Formula & Symmetry & System & measured & Theory & Remark & Result \\
\hline
K6Cd3V4S16 & I-43d & - & - & HSE06 hybrid DFT & - & computed VBM–CBM gap 2.25 eV \\
Gd2 Hf1 O5 & Cmcm & - & - & Boltzmann equation in the hybrid HSE06 & without scattering by spins & anisotropy factor κ_lat(max)/κ_lat(min) at T = 300 K from the BTE with the HSE06 hybrid functional 1.66; κL along the lowest-κ direction at 300 K (HSE06, BTE) 7.14 W/mK; average κL at 300 K (HSE06, BTE) 9.73 W/mK; directionally averaged HSE06 κL at 300 K with 20 nm grains 3.6 W/mK \\
ScSiSe3 & R-3 & - & - & r2SCAN meta-GGA & - & magnetization M 0.00 μ_B/atom \\
Mn2TiO6 & C2/m & - & - & r2SCAN+U & without LO-TO splitting & maximum zone-center phonon frequency (no LO-TO splitting) 807 cm^-1 \\
Au2 Hg3(210) surface & P4₁32 & another termination & - & r2SCAN meta-GGA & perhaps lowered by a distortion & specific surface energy 0.20 J/m^2 \\
Bi4 Cu3 La3 & I4̄3d & temperature: 900, bands: hse06, carriers: holes, doping: 19 & - & strained cells' stresses (r2SCAN) & - & longitudinal modulus CL as entered in AMSET 126 GPa \\
In1 Se3 Si1 & C2/m & - & - & HSE06 hybrid DFT & - & computed lowest direct bandgap 2.11 eV \\
O2 Te1 & P4₁2₁2 & - & O2 Te1 (alpha-O2 Te1 (paratellurite), P41212): smallest direct gap = 3.79 eV (powder, diffuse reflectance spectroscopy); O2 Te1 (paratellurite, P41212): density = 5.9 g/cm³ (single crystal, 293 K) & HSE06 hybrid DFT & - & computed lowest direct bandgap 4.89 eV; calculated density 4.97 g/cm3 \\
Mn1 N2 Ti1(110) surface & I4̄2d & - & - & r2SCAN meta-GGA & - & specific surface energy 1.96 J/m^2 \\
As1 S1 Sc2 & R3̄m & - & - & phonons alone in PBEsol, at 300 K & - & electron mean free path λ (300 K) 7.9 nm \\
As2Se5 & Fdd2 & - & - & r2SCAN meta-GGA & - & electronic dielectric permittivity εel (r2SCAN meta-GGA) 6.38 \\
Na5LiB6O12 & C2 & temperature: 300 & - & Boltzmann equation in r2SCAN & - & r2SCAN Boltzmann-equation mean phonon linewidth relative to frequency at 300 K 12.20 % \\
stannite CuZn2GaSe4 & I-42m & - & - & r2SCAN's bands fitted to HSE06's (with spin-orbit coupling) & - & band gap used in the calculation (HSE06 with spin-orbit coupling) 1.73 eV \\
eta-Ta₂N₃ & - & - & - & G0W0 from r2SCAN & - & G0W0 electron lifetime at 2 eV 6.4 fs; hot-electron inelastic mean free path at 2 eV calculated with G0W0 2.1 nm; hot-electron inelastic mean free path at 5 eV calculated with G0W0 0.5 nm; inelastic lifetime τ of 2 eV holes in the G0W0 approximation 8.5 fs; hole λ_inel (2 eV, G₀W₀) 2.4 nm \\
F2 In1 O2 Y1(211̄) surface & P2₁ & - & - & r2SCAN meta-GGA & - & specific surface energy 0.97 J/m^2 \\
Hg1 Li4 P2 & Cc & - & - & HSE06 hybrid DFT & - & computed lowest direct bandgap 1.63 eV \\